Computed values

Crystal, Symmetry, Case, experiment, Theory, Remark, Result
La3Co2Ga3, C2/m, -, -, DFT-r2SCAN, -, density 7.06 g/cm³; energy above competing phases 60 meV/atom; cohesive energy 4.18 eV/atom; states at Fermi level 0.50 per eV per atom
YPt5Ga2, I4/mmm, -, -, DFT-r2SCAN, -, shear modulus 63.4 GPa; Young's modulus 171 GPa
CaAl2O4, P21, -, -, DFT-r2SCAN, -, bulk modulus 86 GPa
YAlS3, Ama2, -, -, r²SCAN+rVV10, -, calculated band gap 2.7 eV
ZrCoGa, P-62m, -, -, DFT-r2SCAN, the magnetic order is undecided, largest atomic moment 1.00 μB; magnetisation 0.07 T; size of the spin polarisation at Fermi level 6 %; lead of parallel spins over the best other order -28 meV per magnetic atom
CoOs3(10-12) slab, P-6m2, -, -, DFT-r2SCAN, -, surface energy 3.3 J/m²
ordered AlAs0.5P0.5, P-4m2, -, -, r²SCAN+rVV10, -, magnetic moment 0.0 μB per atom
Hg2ZnS3, Cmc21, -, -, the RPA on a reaction (on r²SCAN's orbitals), -, energy to give off solid S by the RPA 0.38 eV per S atom
Gd4Te7, P-42m, -, -, DFT-r2SCAN, -, formation energy -1.5 eV per atom
Ba2CdAs2(011) slab, Cmc21, -, -, r²SCAN+rVV10, -, surface energy 0.7 J/m²
Rb2KMg3H9, R-3m, -, -, DFT-r2SCAN, -, mean energy to give off all its H2 1.15 eV per molecule; mass that it can give off as H2 3.11 %
ZrNiZn4(211) slab, Pmma, treated as non-magnetic, -, DFT-r2SCAN, -, work function 4.2 eV
Sr2Ca2P2O, I4/mmm, -, -, r²SCAN+rVV10, -, density 3.40 g/cm³; energy above competing phases -85 meV/atom; cohesive energy 4.57 eV/atom
beta-PtO2, Pnnm, -, "PtO2 (P-3m1): band gap = 1.8 eV (nanostructure, quoted from Jin et al.)", DFT-HSE06, -, calculated band gap 2.0 eV
Ca2RuH6, Fm-3m, -, -, the RPA on the rivals' mixture (on r²SCAN's orbitals), -, energy above the rivals' mixture by the RPA -202 meV per atom
Hg3Te2S, P3m1, -, -, r²SCAN+rVV10, -, formation energy -0.1 eV per atom